Calculated properties

Calculations on the (001) facet of β-gallia in C2/m (11.3 Å film) with LDA (remark: doubtful: it includes the strain energy of another functional's geometry) yield a surface energy of 1.6 J/m². Calculations on Ga2Cu in Fm-3m with MACE-MPA-0 (machine-learned potential) yield a formation energy of -0.1 eV per atom. Calculations on wurtzite gallium(III) antimonide in P6_3mc with PET-OMAD-S (machine-learned potential) yield a volume of 28 Å³ per atom. Calculations on a sheet of delta-GaSe in P63mc (3 layers) with PBE+D4 yield an ionization energy of 5.4 eV. As measured, GaSe (P-6m2) has an ionisation energy of 5.4 eV (ultraviolet photoemission in ultrahigh vacuum). Calculations on the (110) facet of Ru2CoNi in Pmmm (4.2 Å film) with r²SCAN (remark: doubtful) yield a work function of 5.1 eV. With r²SCAN, we obtain for Ti2VMoN2 in Imm2 a volume of 12 Å³ per atom. Calculations on the (001) surface of FeB-type TiSi in Pnma (10.0 Å film) with GGA-PBE yield a mean distance to the nearest neighbour of 2.468 Å, a distance between the film's outermost nuclei of 9.192 Å and a shortest distance between two atoms of 2.381 Å. With GGA-PBE, we obtain for the (100) facet of PtNiGeSi in Pmn2_1 (3.6 Å film) a work function of 4.8 eV. With GGA-PBE, we obtain for a sheet of HfSnS4 in C2/m (1 layer) an electron affinity of 6.3 eV. Calculations on a Hf-for-Zr substitution (HfZr) in ordered Zr0.5Ti0.5N in P4/mmm (12.5% Hf) with GGA-PBEsol yield a lattice constant a of 3.117 Å, a lattice constant c of 4.396 Å, a mean distance from the doped site to its 6 nearest neighbours of 2.179 Å and a change in volume per atom of -0.301 %. With PBE+D3(BJ), we obtain for a neutral Se-on-Pt antisite defect (SePt) in SnPtS2Se2 in P3m1 (24-atom cell, from the pure elements) a formation energy of 1.6 eV. Calculations on the (11-20) facet of TaNbCN in P3m1 (9.0 Å film) with GGA-PBEsol yield a density of states within about 0.2 eV of the Fermi level of 0.573 states/eV per atom. Calculations on a neutral vacant C site (VC) (site 1 of 3) in a sheet of PbSi3C3Sn (32-atom cell, from the pure elements) with GGA-PBE (remark: doubtful: it includes the strain energy of another functional's geometry) yield a formation energy of 2.4 eV. Calculations on a sheet of PtSe2 with GGA-PBEsol yield an ionization energy of 5.7 eV. With r²SCAN, we obtain for η-AuSn4 in Ccce a density of states within about 0.2 eV of the Fermi level of 0.401 states/eV per atom. With HSE06@PBE, we obtain for In2SeS in Pmn21 a calculated band gap of 1.9 eV. Calculations on Hg4SeS3 in P-43m with Stillinger-Weber (force field) yield a volume of 26 Å³ per atom. Calculations on the (110) surface of zinc-blende AlP in F-43m (7.8 Å film) with SevenNet-l3i5+D3(BJ) (machine-learned potential) yield a surface energy of 1.2 J/m². Calculations on CdHgSTe in P3m1 with PET-OMAD-S (machine-learned potential) yield a lowest optical phonon at the zone centre (negative if imaginary) of 13.09 cm⁻¹. Calculations on the (100) surface of Co3Ag in Pmmn (8.2 Å film) with LDA (VWN) yield a density of states within about 0.2 eV of the Fermi level of 1.177 states/eV per atom, a spin polarisation near the Fermi level of -73.32 % and a largest spin moment on one atom of 1.777 μB. With GGA-PBEsol, we obtain for the (101) surface of LaMn2Si2 in I4/mmm (3.7 Å film) a work function of 4.7 eV. With GGA-PBEsol, we obtain for the (11-20) facet of HfWC in P3m1 (6.2 Å film) a surface energy of 3.3 J/m². Calculations on a neutral vacant Ga site (VGa) (site 1 of 8) in ordered GaSe0.875S0.125 in P1 (32-atom cell) with PBE+D3(BJ) yield a mean outward shift of the defect site's first shell of neighbours of -0.297 Å and a largest shift of a host atom of 1.335 Å. With GGA-PBEsol, we obtain for the (100) facet of PtNiGe2 in Pmn2_1 (3.6 Å film) a calculated band gap of 0.0 eV.